{"compound": "NaZnP", "space_group": "P6₃mc", "method": "PET-MAD-S 1.6 (machine-learned potential)", "shear modulus (Hill average) [GPa]": 21.47, "Young's modulus (Hill average) [GPa]": 54.77, "elastic constant C11 [GPa]": 127.5, "elastic constant C12 [GPa]": 31.95, "elastic constant C13 [GPa]": 7.92, "elastic constant C33 [GPa]": 54.75}
{"compound": "C15 MgZn2", "space_group": "Fd-3m", "method": "RPBE", "bulk modulus [GPa]": 65, "observed": "MgZn2 (P63/mmc): bulk modulus = 60.2 GPa (single crystal, Hill average of measured single-crystal elastic constants)"}